{"formula": "CsSb2Se6", "sg": "Fd-3m, #227", "xc": "SevenNet-0 (machine-learned potential)", "remark": "without LO-TO splitting", "highest optical phonon frequency at Γ [cm^-1]": 162}
{"formula": "K2O6SbTa", "sg": "P4/mmm, #123", "case": "[110] axis strained uniaxially by +2%", "xc": "r2SCAN meta-GGA", "average lateral strain [%]": -0.460}
{"formula": "HfS8Ti2Zr", "sg": "Pm, #6", "xc": "GFN1-xTB (tight binding)", "remark": "doubtful: it relaxed to a cell whose proportions differ from the given one's by over 8%", "hole effective mass (harmonic mean over directions) [m0]": 0.942}
{"formula": "BiLiSn", "sg": "F-43m, #216", "xc": "PET-OMat-S (machine-learned potential)", "C11 [GPa]": 22.77, "C12 [GPa]": 35.26, "C44 [GPa]": -15.72}
{"formula": "Co2Fe2Ni3Pd", "sg": "Pmm2, #25", "xc": "MS2", "density of states within about 0.2 eV of the Fermi energy [states/eV per atom]": 0.460, "spin polarisation of the electronic states near the Fermi level [%]": -38.98, "largest on-site spin moment [μ_B]": 3.076}
{"formula": "MoReS8Sn2", "sg": "Pmm2, #25", "case": "[001] axis strained uniaxially by +1%", "xc": "DFT-LDA", "density of states within about 0.4 eV of the Fermi energy [states/eV per atom]": 0.362}
{"formula": "nickel disilicide", "sg": "I4/mmm, #139", "expt.": "NiSi2 (Fm-3m): formation enthalpy -87.7 kJ/mol, or -0.303 eV/atom (thermochemical value of Oelsen and Samson-Himmelstjerna)", "xc": "DFT (PBE)", "ΔH_f [eV atom⁻¹]": 0.02}
{"formula": "InN2Y", "sg": "P4/nmm, #129", "case": "[110] axis strained uniaxially by +1.6%", "xc": "PET-MAD-S 1.6+D3(BJ) (machine-learned potential)", "mean atomic volume [Å^3/atom]": 13.7}
{"formula": "CaMg2Sb2", "sg": "P-3m1, #164", "expt.": "volume 28.51 Å³/atom (diffraction)", "xc": "SevenNet-l3i5 (machine-learned potential)", "mean atomic volume [Å^3/atom]": 29.0}
{"formula": "GeO8Ti3", "sg": "Cmmm, #65", "case": "biaxially strained by +1.2% in the (010) plane", "xc": "DFT (PBE)", "theoretical smallest direct gap [eV]": 1.434}
{"formula": "GaInLiPt", "sg": "F-43m, #216", "xc": "PET-OMAD-S (machine-learned potential)", "G_H [GPa]": 18.48, "Young's modulus (Voigt–Reuss–Hill average) [GPa]": 52.31, "C11 [GPa]": 108.3, "C12 [GPa]": 99.60, "C44 [GPa]": 42.89, "Poisson's ratio (Voigt–Reuss–Hill average)": 0.415}
{"formula": "Li3Cu", "sg": "Pm-3m", "xc": "DFT (PBEsol)", "remark": "doubtful", "average v_F [10⁵ m/s]": 6.367}